Simulation summary

- ZrSn2S6 (C2/m): MACE-MPA-0+D3(BJ) (machine-learned potential) average volume per atom 22 Å³/atom
- SnSiO4 (Pmn21): PBEsol average volume per atom 10 Å³/atom
- WMoN2 (P3m1): MACE-MPA-0 (machine-learned potential) average volume per atom 12 Å³/atom
- Li3VS4 (lithium vanadium sulfide) (No. 215): LAK average volume per atom 26 Å³/atom
- NbTl3S2Se2 (No. 42): PBE average volume per atom 31 Å³/atom
- ZnMg3SeS3 (No. 221): SevenNet-l3i5 (machine-learned potential) average volume per atom 18 Å³/atom
- Na2Ag2STe (P4mm): PBEsol average volume per atom 22 Å³/atom
- HT-clinoenstatite magnesium metasilicate: MACE-MPA-0+D3(BJ) (machine-learned potential) average volume per atom 11 Å³/atom; vs measured: MgSiO3 (Pbca): volume 10.41 Å³/atom (diffraction)